Computed values

Q: What does PBE+D3(BJ) give for a nanosheet of rhombohedral BrPPt2 (R3m, no. 160) (3-layer) (remark: doubtful)?
A: The E_vac − E_VBM is 5.48 eV.

Task: estimate the r2SCAN meta-GGA result for an orthorhombic intermetallic Ti2CuAl(110) slab (Pmmm, no. 47) (6.9 Å thin film).
Answer: WF 4.32 eV

Q: What does GGA-PBE give for monoclinic As3Ga4In6P6Sb (Pm, no. 6)?
A: The cell volume per atom is 26.0 Å3/atom.

Task: estimate the GGA-PBEsol result for a neutral gold-on-silver antisite defect (AuAg) in cubic intermetallic AuAgIn (F-43m, no. 216) (calculated in a cell of 24 atoms).
Answer: mean radial shift ⟨Δr⟩ of the defect's first neighbours (negative if inward) 0.009 angstrom and maximum host-atom displacement 0.009 angstrom

Task: estimate the GGA-PBE result for Sn substituting for Sb in a sheet of ScGe2SbSe5 (1 in 4).
Answer: ΔE_sub -0.16 eV

Task: estimate the GGA-PBEsol result for monoclinic HfMoO8TiV (P2, no. 3).
Answer: calculated bandgap 0.00 eV

Task: estimate the PET-OMat-S (machine-learned potential) result for a delta-NW(11-20) slab (5.7 Å thin film).
Answer: specific surface energy 1.65 J/m²

Task: estimate the DFT-LDA result for hexagonal intermetallic Hf6FeGa2 (P-62m, no. 189).
Answer: density of states within about 0.4 eV of the Fermi energy 0.998 states/eV per atom

Task: estimate the r2SCAN meta-GGA result for an orthorhombic GeNiSiTi(100) slab (Pmn21, no. 31) (7.7 Å thin film).
Answer: specific surface energy 1.24 J/m²

Task: estimate the r2SCAN meta-GGA result for monoclinic intermetallic CoPd (C2/m, no. 12).
Answer: density of states within about 0.2 eV of the Fermi energy 0.873 states/eV per atom, avg. Fermi velocity vF 3.387 10⁵ m/s, spin polarization near the Fermi level -72.01 % and largest single-site spin moment (m_max) 2.199 μB
Experimentally, CoPd (phase not stated) has an ordered moment of 2 μB (for Co, neutron diffraction).

Task: estimate the PBE+D3(BJ) result for a neutral H interstitial in LaMg4Si3 (P4/mmm) (32-atom cell, from the pure elements) (remark: doubtful: it includes the strain energy of another functional's geometry).
Answer: formation enthalpy 0.26 eV

Task: estimate the PBE+D3(BJ) result for orthorhombic AlAs2B2GaN2 (Pmm2, no. 25).
Answer: ΔH_mix relative to AlBNAs (P-6m2) and GaBNAs (P-6m2) -1.186 meV atom⁻¹

Q: What does vdW-DF-cx give for a r-Al2Ti(001) slab (12.2 Å thin film)?
A: The WF is 4.04 eV.

Task: estimate the GGA-PBEsol result for the (11-20) surface of α-GeTe (R3m) (6.2 Å film).
Answer: electron affinity 4.41 eV
When GeTe (R3m) is measured, the electron affinity is 4.2 eV (2e+20 carriers per cm³, from Al-Al2O3-GeTe junction, tunnelling).

Task: estimate the GGA-PBEsol result for rhombohedral COTi2 (R-3m, no. 166).
Answer: density of states within about 0.2 eV of the Fermi energy 0.414 states/eV per atom, avg. Fermi velocity vF 4.914 10⁵ m/s, modulus of rigidity (Hill average) 146.8 GPa, polycrystalline Young's modulus (Hill) 366.7 GPa, C11 442.4 GPa and C12 148.8 GPa

Q: What does HSE06 hybrid DFT give for a nanosheet of rhombohedral Sb2SnTe4 (R-3m, no. 166) (2-layer)?
A: The calculated bandgap is 0.66 eV.

Q: What does GGA-PBEsol give for the neutral nitrogen vacancy (VN) in w-AlN (calculated in a cell of 48 atoms)?
A: The net spin magnetisation per cell is 0.999 μB and the largest single-site spin moment (m_max) is 0.086 μB.

Task: estimate the GGA-PBEsol result for B2 AgSc.
Answer: cell volume per atom 19.3 Å3/atom
In experiments on AgSc (Pm-3m), the volume is 19.86 Å³/atom (diffraction).

Q: What does MACE-MPA-0 (machine-learned potential) give for a monoclinic GeO4Si(001) slab (P21, no. 4) (21.1 Å thin film)?
A: The specific surface energy is 1.39 J/m².

Q: What does HSE06@PBE give for a NaCl-type BaSe(110) slab (9.3 Å thin film)?
A: The calculated bandgap is 2.81 eV.
In the lab, bulk BaSe (Fm-3m) shows a band gap of 3.6 eV.

Task: estimate the MACE-MPA-0+D3(BJ) (machine-learned potential) result for a hexagonal cesium nickel chloride CsNiCl3(11-20) slab (P63/mmc, no. 194) (10.6 Å thin film).
Answer: specific surface energy 0.34 J/m²

Q: What does GGA-PBEsol give for a neutral H vacancy in BaTlSiH (P3m1) (36-atom cell)?
A: The calculated energy gap between occupied and unoccupied states is 0.000 eV.

Task: estimate the r²SCAN+rVV10 result for trigonal AsIn3NP (P3m1, no. 156).
Answer: calculated bandgap 0.00 eV

Task: estimate the HSE06@PBE result for a (11-20) film of Ga3Al2Sb5 (about 9 Å thick ({110} on the underlying cubic axes), with Bi for the outermost Sb).
Answer: calculated bandgap 1.01 eV

Q: What does r2SCAN meta-GGA give for a nanosheet of rhombohedral GeSb2Te4 (R3m, no. 160) (2-layer) (remark: doubtful)?
A: The E_vac − E_VBM is 4.19 eV.

Task: estimate the DFT-LDA result for the neutral fluorine vacancy (VF) (next to 1 Co, 1 Fe and 2 Na) in monoclinic sodium iron cobalt fluoride Na2FeCoF6 (C2/m, no. 12) (calculated in a cell of 30 atoms) (remark: doubtful: the result may have an error that comes from the set-up or the analysis).
Answer: mean radial shift ⟨Δr⟩ of the defect's first neighbours (negative if inward) -0.032 angstrom

Q: What does GGA-PBEsol give for In4AlGaAs6 (Cm)?
A: The formation enthalpy is -0.25 eV atom⁻¹.

Q: What does GGA-PBEsol give for WMoGeSi3 (Amm2) (remark: without LO-TO splitting)?
A: The highest optical phonon frequency at Γ is 416 cm^-1.

Task: estimate the WC result for NaBi3 (Pm-3m).
Answer: calculated bandgap 0.00 eV

Task: estimate the GGA-PBE result for a tetragonal calcium manganese silicide CaMnSi(100) slab (P4/nmm, no. 129) (9.7 Å thin film).
Answer: WF 3.40 eV

Q: What does GGA-PBEsol give for Al substituting for Ge in GeSnO4 (Cmmm) (1 in 4)?
A: The a-axis length is 6.466 angstrom, the b is 6.552 angstrom, the c is 3.058 angstrom, the average bond length at the dopant site (6 nearest neighbors) is 1.932 angstrom and the relative variation of the volume per atom is 0.026 %.

Task: estimate the HSE06@PBE result for a germanium dopant on an arsenic site (GeAs) in monoclinic AsF6Sb (Pm, no. 6) (1/4 substitution).
Answer: calculated maximum bandgap in the neighbourhood of the Fermi energy 2.918 eV, calculated energy gap between occupied and unoccupied states 1.556 eV, net spin magnetisation per cell 1 μB and largest single-site spin moment (m_max) 0.269 μB